DFT results

We ran PBE on Am<sub>3</sub>Ga<sub>4</sub>Al<sub>5</sub> (P4/mmm, no. 123) and found that its computed energy gap is 0.00 eV.

When AgAlCl<sub>5</sub> (C2/m, no. 12) is calculated with r²SCAN+rVV10, the computed energy gap is 0.68 eV.

We ran r2SCAN on CdSbS2Br (C2/m) and found that its mean atomic volume is 25.3 Å³ per atom. In the lab, CdSbS2Br (C2/m) shows a volume of 24.56 Å³/atom (293 K, diffraction).

We ran PBE on HoRhO<sub>3</sub> (Pnma, no. 62) (remark: 4f moments left out) and found that its magnetization M is 0.00 Bohr magnetons per atom.

When Sr<sub>3</sub>Sn<sub>5</sub> (Cmcm, no. 63) is calculated with PBE, the mean atomic volume is 32.1 Å³ per atom. In experiments on it, the volume is 30.90 Å³/atom (diffraction).

When MnPdF<sub>6</sub> (Fm-3m, no. 225) is calculated with HSE06, the computed energy gap is 3.07 eV.

When SrCa<sub>2</sub>H<sub>4</sub>Te (P4/mmm, no. 123) is calculated with r2SCAN, the E<sub>form</sub> is -0.95 eV/atom.

We ran PBE on NbVF<sub>6</sub> (P-31c, no. 163) and found that its mean atomic volume is 14.0 Å³ per atom.

We ran r2SCAN on PtGaAl (Pnma, no. 62) and found that its magnetization M is 0.00 Bohr magnetons per atom.

When Nb<sub>2</sub>Mn<sub>3</sub>Si (P6<sub>3</sub>/mmc, no. 194) is calculated with r2SCAN (remark: the magnetic order is undecided), the largest site-resolved magnetic moment is 2.11 μ_B, the saturation magnetization is 0.00 T, the abs((N_↑ − N_↓)/(N_↑ + N_↓)) at E<sub>F</sub> is 0.0 % and the energy advantage of parallel spin alignment over the best alternative arrangement is -42 meV per magnetic atom.

We ran PBE on CeScOs<sub>2</sub>Si<sub>4</sub> (Immm, no. 71) and found that its crystallographic density D<sub>x</sub> is 8.06 g/cm^3, its E<sub>coh</sub> per atom is 6.10 eV/atom and its density of states at the Fermi level is 0.77 per eV per atom.

We ran r2SCAN on LiYFeH<sub>6</sub> (F-43m, no. 216) and found that its magnetization M is 0.00 Bohr magnetons per atom.

When ScMnC<sub>2</sub> (P6<sub>3</sub>/mmc, no. 194) (nonmagnetic calculation) is calculated with r2SCAN, the E<sub>form</sub> is -0.25 eV/atom.

When HfTaN<sub>3</sub> (R-3, no. 148) is calculated with r2SCAN, the E<sub>form</sub> is -1.51 eV/atom.

When LiCoFeF<sub>6</sub> (P321, no. 150) is calculated with r²SCAN+U, the magnetization M is 0.22 Bohr magnetons per atom.

When As<sub>2</sub>O<sub>3</sub> (C2, no. 5) is calculated with HSE06, the computed E<sub>g</sub> (direct) is 5.19 eV. As measured, As2O3 (monoclinic, P21/c) has a band gap of 4.0 eV.

When TlLa2CuO6 (R-3) is calculated with r2SCAN, the largest site-resolved magnetic moment is 0.95 μ_B, the saturation magnetization is 0.00 T and the energy advantage of parallel spin alignment over the best alternative arrangement is -57.5 meV per magnetic atom.

We ran r2SCAN on W9O24Cl5 (P2) (no spin) and found that its crystallographic density D<sub>x</sub> is 4.28 g/cm^3, its E<sub>coh</sub> per atom is 5.96 eV/atom and its density of states at the Fermi level is 0.118 per eV per atom.

We ran r²SCAN+rVV10, quasi-harmonic to first order on La<sub>4</sub>Gd<sub>2</sub>Pb<sub>2</sub>C (I4/mmm, no. 139) and found that its average linear CTE at 300 K (r2SCAN) is 11.7 10⁻⁶/K, its average linear thermal expansion coefficient from 300 to 1000 K calculated with r2SCAN is 12.1 10⁻⁶/K and its average Grüneisen parameter at 300 K (r2SCAN) is 1.19.

When PaTc<sub>3</sub>C (Pm-3m, no. 221) is calculated with r2SCAN, the E<sub>form</sub> is -0.32 eV/atom.

We ran a learned potential, on a structure that the potential relaxed and DFT didn't on Sr<sub>3</sub>BiO<sub>3</sub>Br<sub>3</sub> (Pnma, no. 62) and found that its volume after relaxation with a machine-learning interatomic potential instead of DFT is 23.58 Å³ per atom, its formation energy from a machine-learning potential on its own relaxed structure without DFT relaxation is -2.469 eV/atom and its energy relative to competing phases from a machine-learning potential, on a geometry optimized with the potential but not with DFT is 6 meV/atom.

When ScNiGa<sub>2</sub> (Cmcm, no. 63) is calculated with r2SCAN, the bulk modulus (K) is 119 GPa, the shear modulus G is 69 GPa and the Young's modulus is 174 GPa.

When NaAcTcO<sub>4</sub> (Aem2, no. 39) is calculated with r2SCAN, the largest site-resolved magnetic moment is 1.47 μ_B, the saturation magnetization is 0.00 T and the energy advantage of parallel spin alignment over the best alternative arrangement is -223 meV per magnetic atom.

We ran PBE on TaMoS (P4/nmm, no. 129) and found that its E<sub>form</sub> is -0.35 eV/atom.

We ran r²SCAN+D4 on (PH<sub>3</sub>)(HF)<sub>2</sub> (P1, no. 1) and found that its crystallographic density D<sub>x</sub> is 1.28 g/cm^3 and its formation energy with respect to competing phases is 59 meV/atom.

We ran r²SCAN+U on Li<sub>2</sub>AlRhO<sub>4</sub> (Cm, no. 8) (nonmagnetic calculation) and found that its mean atomic volume is 8.9 Å³ per atom.

We ran r²SCAN+rVV10 on BaHgSe2 (I4/mcm) and found that its shear modulus G is 16 GPa and its Young's modulus is 41 GPa.

We ran r²SCAN+rVV10 on MgAl<sub>2</sub>S<sub>4</sub> (I-4, no. 82) and found that its mean atomic volume is 21.8 Å³ per atom. In the lab, MgAl2S4 (Pnma) shows a volume of 19.10 Å³/atom (diffraction).

We ran r2SCAN on Sr3Cr2Re2O12 (R3m) and found that its crystallographic density D<sub>x</sub> is 6.73 g/cm^3, its E<sub>coh</sub> per atom is 5.72 eV/atom and its density of states at the Fermi level is 0.202 per eV per atom.

We ran r²SCAN+rVV10 on HgLiPO₄ (P4̄2₁m, #113) and found that its mean atomic volume is 12.1 Å³ per atom. Measurements on HgLiPO4 (P-421m) find a volume of 12.14 Å³/atom (293 K, diffraction).

We ran HSE06 on LaCdSbO (P4/nmm, no. 129) and found that its computed energy gap is 1.36 eV.

We ran r2SCAN on MgTaO<sub>3</sub>F (Amm2, no. 38) and found that its crystallographic density D<sub>x</sub> is 6.58 g/cm^3, its formation energy with respect to competing phases is 43 meV/atom and its E<sub>coh</sub> per atom is 6.44 eV/atom.